Simulation summary

rhombohedral CoHo3O6 (space group R-3) by DFT (r2SCAN) => density 8.46 g/cm³, energy above competing phases 57 meV/atom
BiAlSeCl4 (space group I-4), (114) surface by r2SCAN+rVV10 (remark: perhaps lowered by a distortion) => surface energy 0.21 J/m2
rhombohedral CuFeO3 (space group R-3), elements: metals by r2SCAN+U => energy of the cheapest swap of two unlike atoms 0.26 eV
monoclinic HO8Se2TlU (space group P21/c) by hybrid DFT (HSE06) => computed least direct gap 3.86 eV
Pt2B (space group Pnnm) by r2SCAN, intrinsic part, bands filled at 300 K => spin Hall conductivity in r2SCAN with the spin along its own flow 23 ħ/e S/cm, spin Hall conductivity in r2SCAN 362 ħ/e S/cm
cubic RuSeTe (space group P213), start: r²SCAN by GW (G0W0 from r2SCAN) => computed band gap 0.54 eV
rhombohedral Ba2I2Te (space group R-3m) by HSE06+D3 => net moment 0.00 μB/atom
Ni2CuSn (space group Fm-3m) by DFT (r2SCAN) => density 9.61 g/cm³, energy above competing phases 39 meV/atom, cohesive energy 4.21 eV/atom, states at Fermi level 0.51 per eV per atom
monoclinic Ga3N5Sr3 (space group C2/c) by DFT (r2SCAN) => free path beyond which half of the heat is carried at 300 K by the Boltzmann equation in r2SCAN 32.3 nm, share of the heat-carrying phonons' scattering that is by four-phonon collisions at 300 K by the Boltzmann equation in r2SCAN 9.4 %
tetragonal Fe4Zn5 (space group I4/mmm) by DFT (r2SCAN) => volume 12.8 Å³/atom
tetragonal B4Co4Gd (space group P42/nmc), (001) slab by DFT (r2SCAN) => work function 3.19 eV
MoSi2-type Ti2Pd (space group I4/mmm) by r2SCAN+rVV10 => volume 15.8 Å³/atom; vs expt.: volume = 16.00 Å³/atom (diffraction)
trigonal Al3O14Si2Sr3Ta (space group P321) by G0W0 from r2SCAN, with spin-orbit coupling where it matters, averaged at 300 K, over all directions => mean hole mass by G0W0 2.81 mₑ
orthorhombic Ga4Mg2O18Si5 (space group Cccm) by DFT (r2SCAN) => density 3.12 g/cm³, energy above competing phases 21 meV/atom, cohesive energy 5.77 eV/atom
Ba2Cd17 (space group R-3m) by r2SCAN, with independent particles => film's extinction coefficient k at 248 nm 2.06, film's refractive index n at 248 nm 0.52
monoclinic Nb2O6Sn (space group C2/c) by hybrid DFT (HSE06) => computed band gap 2.50 eV; vs expt.: optical gap = 2.33 eV (roughly, with about 2.45 eV in most powders from a flux, at an unstated temperature, by diffuse reflectance)
Ti4CN3 (space group R-3m) by DFT (r2SCAN) => density 5.29 g/cm³, energy above competing phases 11 meV/atom, cohesive energy 6.80 eV/atom, states at Fermi level 0.35 per eV per atom
tetragonal HgMgS2 (space group P-4m2) by hybrid DFT (HSE06) => computed least direct gap 2.12 eV
cubic Co3Sn7 (space group Im-3m), temperature: 300 by DFT (r2SCAN) => share of the heat-carrying phonons' scattering that is by four-phonon collisions at 300 K by the Boltzmann equation in r2SCAN 6.9 %, free path beyond which half of the heat is carried at 300 K by the Boltzmann equation in r2SCAN 24.7 nm
hafnon (HfO4Si) by r2SCAN+rVV10 => density 6.99 g/cm³, energy above competing phases -50 meV/atom, cohesive energy 7.33 eV/atom; vs expt.: density = 6.95 g/cm³ (zircon type (hafnon), synthetic)
α-quartz-type FeO4P (space group P3121) by r2SCAN+U => energy of formation -2.18 eV/atom; vs expt.: formation enthalpy = -1267 kJ/mol, or -2.189 eV/atom (α, 298 K)
Al4Sb3As (space group I-42m) by r2SCAN+rVV10 => computed band gap 1.36 eV
PtTe2 (space group P-3m1) by Eliashberg theory (on r2SCAN's linear response, with PBEsol's spin-orbit correction) => Sommerfeld coefficient γ in r2SCAN, with any correction for spin-orbit coupling 3.67 mJ/(mol K²), superconducting temperature by anisotropic Eliashberg theory in r2SCAN, with any correction for spin-orbit coupling 0.0 K, electron-phonon coupling λ 0.35, superconducting temperature by isotropic Eliashberg theory in r2SCAN, with any correction for spin-orbit coupling 0.0 K, product of λ and the phonons' mean square energy in r2SCAN, with any correction for spin-orbit coupling 65 meV², logarithmic mean energy of the phonons that couple in r2SCAN, with any correction for spin-orbit coupling 11.0 meV
orthorhombic Cu4O9P2 (space group Pnma) by r2SCAN+U => bulk modulus 111 GPa
monoclinic AlPd2Y2 (space group C2/c) by DFT (r2SCAN) => net moment 0.00 μB/atom
CdSb-type SbZn by hybrid DFT (HSE06) => computed least direct gap 0.94 eV
orthorhombic MgO3V (space group Cmcm) by Boltzmann equation in r2SCAN+U (remark: without scattering by spins) => ratio of the lattice thermal conductivity in r2SCAN+U at 300 K in the best direction to that in the worst 1.36, lattice thermal conductivity in r2SCAN+U at 300 K in the worst direction 10.63 W/(m K), mean lattice thermal conductivity at 300 K by the Boltzmann equation in r2SCAN+U 13.00 W/(m K)
CrB-type CaSi (space group Cmcm) by DFT (r2SCAN) => bulk modulus 57 GPa
monoclinic BiSbTe3 (space group P21/m), temperature: 600, bands: hse06, carriers: electrons, doping: 19 by r2SCAN's bands fitted to HSE06's (with spin-orbit coupling) => band gap of the bands used, in HSE06 with spin-orbit coupling 0.14 eV
Si2Te (space group Cmcm) by r2SCAN+rVV10 (remark: without scattering by electrons) => lattice thermal conductivity along a at 300 K by the Boltzmann equation in r2SCAN 25.46 W/(m K), lattice thermal conductivity along b at 300 K by the Boltzmann equation in r2SCAN 1.30 W/(m K), lattice thermal conductivity along c at 300 K by the Boltzmann equation in r2SCAN 17.58 W/(m K), mean lattice thermal conductivity with one isotope of each element at 300 K by the Boltzmann equation in r2SCAN 16.04 W/(m K), lattice thermal conductivity in its best direction at 300 K by the Boltzmann equation in r2SCAN 25.46 W/(m K)
cubic As4O12Sr3 (space group Im-3m) by DFT (r2SCAN) => shear modulus 109 GPa, Young's modulus 270 GPa
tetragonal Mg4Pd15Zr (space group P4/mmm) by DFT (r2SCAN) => volume 15.4 Å³/atom